CO2 in R-3m, No. 166 was studied in mTASK, where its strong-absorption onset (α = 10 μm⁻¹) equals 10.32 eV, its reflectivity R(λ = 589 nm) equals 2.735 %, its n(589 nm) equals 1.396, its extinction coefficient k at 589 nm equals 0.000, its n(193 nm) equals 1.494 and its extinction coefficient k at 193 nm equals 0.000. Measurements on CO2 (cubic) find a refractive index of 1.4 (at 589 nm, solid CO2).
Within HSE06, t-HfO2 (uniaxial strain ∥ [110]: +0.8%) is found to have a calculated electronic band gap of 6.3 eV. In experiments on unstrained HfO2 (monoclinic, P21/c), the band gap is 5.7 eV.
Within PBEsol, CuPtCo2O4 in P2/c, No. 13 (pressurized to 4 GPa) (remark: doubtful: two programs disagree under PBEsol) is found to have an electronic DOS in a window of about ±0.4 eV centered on the Fermi energy of 0.532 states/eV per atom.
Within PBEsol, TmBi2O4Cl in P4/mmm, No. 123 is found to have a V/N of 16 A^3/atom. Measurements on TmBi2O4Cl (P4/mmm) find a volume of 16.29 Å³/atom (diffraction).